Simulation summary

formula; space group; system; measured; method; remark; result
B2 ScAg; Pm-3m; -; a = 3.412 Å (diffraction); PBEsol; -; "unit cell dimension a 3.383 Å; volumetric mass density 6.557 g/cm³; average nearest-neighbour interatomic distance 2.929 Å"
CsLiSnN2; P-4m2; -; -; PBEsol; -; CBM effective mass 0.20 m₀
Pd₆GeSi₂; P6̄2m, no. 189; uniaxial strain ε = +1.5% along [112̄0]; -; r2SCAN; -; calculated band gap 0.00 eV
B₆N₅P; R3, no. 146; -; -; PBE; -; CBM effective mass 0.41 m₀
Pb4Se3Te; Imm2; -; -; LDA; -; "volumetric mass density 7.050 g/cm³; average nearest-neighbour interatomic distance 2.933 Å; unit cell dimension a 4.754 Å; unit-cell edge length b 12.33 Å; unit-cell edge length c 9.592 Å; ⟨d⟩ from the Pb site to its 4 NNs 2.997 Å"
BaCs₂Si₄; Ima2, no. 46; -; -; PBE; doubtful; orientationally averaged effective hole mass (harmonic average) 1.339 m₀
Cs2AgYCl6; Fm-3m; on the lattice of Cs2NaYCl6; -; PBEsol; -; CBM effective mass 0.37 m₀
SnCoNa₂O₄; C2/m, no. 12; biaxially strained by +2% in the (001) plane, cell otherwise fixed; -; PET-OMat-S (machine-learned potential); -; "ΔE vs. the undeformed cell 6.512 meV/atom; mean in-plane normal stress in the tension-positive convention 4.158 GPa"
GaAlAsSb; Pmm2; -; -; r2SCAN; -; lowest optical-branch frequency at the BZ center (negative for an imaginary mode) 74.56 cm^-1
In₆ZrBa; P4/mmm, no. 123; -; -; LDA; -; electronic DOS in a window of about ±0.2 eV centered on the Fermi energy 0.490 states/eV per atom
B₄As₃Sb; Cm, no. 8; -; -; HSE06@PBE; -; calculated band gap 1.47 eV
NiCoFe₂; Pmma, no. 51; biaxially strained by +3% in the (010) plane, cell otherwise fixed; -; MEAM (force field); -; "ΔE vs. the undeformed cell 25.45 meV/atom; mean in-plane normal stress in the tension-positive convention 10.75 GPa"
Zn₃Cd₃MgO₇; Cm, no. 8; -; -; revPBE+D3; doubtful: it includes the strain energy of another functional's geometry; formation energy per atom -1.52 eV per atom
hcp platinum; P6₃/mmc, no. 194; -; Pt (Fm-3m): volume = 15.09 Å³/atom (diffraction); GFN1-xTB (tight binding); doubtful: it relaxed to a cell whose proportions differ from the given one's by over 8%; average volume per atom 17.6 Å3/atom
CuAu-I ordered Ga₀.₅In₀.₅As; P4̄m2, no. 115; biaxially strained by +1% in the (001) plane, cell otherwise fixed; Ga0.5In0.5As (alloy, F-43m): band gap = 0.72 eV (polycrystal, 300 K, direct, n = 5e16 to 2.5e18 cm-3, photoconductivity); r²SCAN0; -; calculated minimum direct band gap 1.459 eV
Pt₆CoMn; P4mm, no. 99; -; -; PBE; doubtful: it includes the strain energy of another functional's geometry; formation energy per atom -0.19 eV per atom
ordered InSe₀.₈₇₅S₀.₁₂₅; P3m1, no. 156; -; -; PBE+D3(BJ); -; CBM effective mass 0.07 m₀
HfSi₃C₄; R3m, no. 160; -; -; PBEsol; -; orientationally averaged effective hole mass (harmonic average) 0.676 m₀
cinnabar cadmium(II) telluride; P3₁21, no. 152; -; CdTe (zincblende, F-43m): band gap = 1.56 eV (300 K); PBEsol; doubtful: the gap is so narrow that the bands may be crossed or inverted; calculated minimum direct band gap 0.153 eV
WSeTe; R3m, no. 160; -; -; rev-vdW-DF2; -; average volume per atom 23.0 Å3/atom
Ti₅NbHf₂Si₈; Pmm2, no. 25; (010)-plane biaxial strain: -1.2%; -; MACE-MPA-0 (machine-learned potential); -; average volume per atom 15.4 Å3/atom
HfSnSiO₆; P2, no. 3; uniaxial strain ε = +1% along [010]; -; r2SCAN; doubtful: it includes the strain energy of another functional's geometry; ΔE vs. the undeformed cell 0.248 meV/atom
CoSe; P63/mmc; -; -; PBEsol; doubtful; avg. Fermi velocity vF 3.221 10⁵ m/s
TaCrTe₄; Cmmm, no. 65; -; -; PBEsol; -; average volume per atom 26.7 Å3/atom
SnSiO₃; Pm3̄m, no. 221; -; -; r2SCAN; -; formation energy per atom -1.88 eV per atom
Co₂K₂O₃; P2₁/c, no. 14; -; -; PBE+U; -; average volume per atom 15.3 Å3/atom
Fe₈LaSi₅; I4/mcm, no. 140; -; -; PBE; -; magnetization M 0.77 μ_B/atom
tetragonal BaNi2As2; I4/mmm; at 16 GPa; -; PBEsol; -; DOS at EF 0.518 states/eV per atom
1T-palladium diselenide; -; -; -; PBEsol; -; "electronic DOS in a window of about ±0.2 eV centered on the Fermi energy 0.425 states/eV per atom; avg. Fermi velocity vF 5.231 10⁵ m/s"
CuSb₂GaTe₅; P3m1, no. 156; -; -; PBE+D3(BJ); -; electronic DOS in a window of about ±0.2 eV centered on the Fermi energy 0.297 states/eV per atom
NaNbO₃ (sodium metaniobate); Amm2, no. 38; -; NaNbO3 (perovskite, Pbcm): static permittivity = 350; PBEsol; -; total (electronic + ionic) dielectric constant 220.5
Co₆TaTi; P4/mmm, no. 123; -; -; EAM (force field); -; "modulus of rigidity (Hill average) 67.95 GPa; polycrystalline Young's modulus (Hill) 181.6 GPa; elastic stiffness coefficient c11 236.8 GPa; elastic stiffness coefficient c12 167.0 GPa; elastic stiffness coefficient c13 157.0 GPa; elastic stiffness coefficient c33 230.7 GPa"